Calculated properties

compound; space group; theory; result; experiment
Ag2 Cu3 Mo3; Amm2, #38; PBEsol; "ρ 9.940 g/cm³; average nearest-neighbor distance ⟨d_NN⟩ 2.596 angstrom; a-axis lattice constant 4.329 angstrom; cell parameter along the b axis 5.458 angstrom; cell parameter along the c axis 9.818 angstrom; mean Ag-site bond distance (CN = 12) 2.762 angstrom"; -
Br2 I1 Rb1; R-3m, #166; r2SCAN; "ρ 4.037 g/cm³; average nearest-neighbor distance ⟨d_NN⟩ 2.972 angstrom; a-axis lattice constant 6.403 angstrom; cell parameter along the c axis 12.94 angstrom; mean Rb-site bond distance (CN = 8) 3.742 angstrom"; Br2 I1 Rb1 (orthorhombic, Pnma): density 3.84 g/cm³
Al3GaSe8; P1; r2SCAN+D3(BJ); "ρ 4.184 g/cm³; average nearest-neighbor distance ⟨d_NN⟩ 2.362 angstrom; a-axis lattice constant 6.281 angstrom; cell parameter along the b axis 6.969 angstrom; cell parameter along the c axis 8.186 angstrom; mean separation ⟨d⟩ between gallium and its 4 closest neighbors 2.437 angstrom"; -
Cs2K2ZnBiP; R3m; HSE06; "ρ 3.438 g/cm³; average nearest-neighbor distance ⟨d_NN⟩ 3.038 angstrom; a-axis lattice constant 6.273 angstrom; cell parameter along the c axis 27.61 angstrom; average P nearest-neighbor distance 2.209 angstrom; average Bi nearest-neighbor distance 2.584 angstrom"; -
Ca2 Cu2 In1; Immm, #71; r2SCAN; "ρ 4.801 g/cm³; average nearest-neighbor distance ⟨d_NN⟩ 2.766 angstrom; a-axis lattice constant 4.367 angstrom; cell parameter along the b axis 5.714 angstrom; cell parameter along the c axis 8.928 angstrom; mean Cu-site bond distance (CN = 3) 2.636 angstrom"; -
Pt5Sn; P-62m; r2SCAN; "ρ 18.93 g/cm³; average nearest-neighbor distance ⟨d_NN⟩ 2.789 angstrom; a-axis lattice constant 4.860 angstrom; cell parameter along the c axis 4.693 angstrom; mean Sn-site bond distance (CN = 12) 2.840 angstrom"; -
In1 K1 S3; Cmc2_1, #36; PBEsol; "ρ 3.334 g/cm³; average nearest-neighbor distance ⟨d_NN⟩ 2.465 angstrom; a-axis lattice constant 6.904 angstrom; cell parameter along the b axis 10.31 angstrom; cell parameter along the c axis 7.002 angstrom; mean In-site bond distance (CN = 2) 2.864 angstrom"; -
AlB2-type ScB2; -; PBEsol; "ρ 3.750 g/cm³; average nearest-neighbor distance ⟨d_NN⟩ 2.039 angstrom; a-axis lattice constant 3.126 angstrom; cell parameter along the c axis 3.484 angstrom; mean Sc-site bond distance (CN = 12) 2.508 angstrom"; density 3.67 g/cm³ (AlB2 type, 298 K), a = 3.146, c = 3.518 Å (hexagonal)
K1 La1 Se2; R-3m, #166; PBEsol; "ρ 4.453 g/cm³; average nearest-neighbor distance ⟨d_NN⟩ 3.079 angstrom; a-axis lattice constant 4.386 angstrom; cell parameter along the c axis 22.56 angstrom; mean La-site bond distance (CN = 6) 2.997 angstrom"; a = 4.405 Å (single crystal, 300 K, single-crystal X-ray diffraction)
Ca1 Ga2 Pd1 Si1; I4mm, #107; PBEsol; "ρ 5.721 g/cm³; average nearest-neighbor distance ⟨d_NN⟩ 2.572 angstrom; a-axis lattice constant 4.081 angstrom; cell parameter along the c axis 10.95 angstrom; mean Si-site bond distance (CN = 5) 2.557 angstrom"; -
Al2 As2 Ga1 In1 Sb2; Cm, #8; HSE06; "ρ 4.797 g/cm³; average nearest-neighbor distance ⟨d_NN⟩ 2.539 angstrom; a-axis lattice constant 14.13 angstrom; cell parameter along the b axis 4.265 angstrom; cell parameter along the c axis 7.366 angstrom; β (conventional cell) 99.81 °"; -
Ca1 S1 Se1 Sn1; Pmm2, #25; HSE06; "ρ 4.355 g/cm³; average nearest-neighbor distance ⟨d_NN⟩ 2.841 angstrom; a-axis lattice constant 4.142 angstrom; cell parameter along the b axis 5.885 angstrom; cell parameter along the c axis 4.220 angstrom; mean Ca-site bond distance (CN = 6) 2.954 angstrom"; -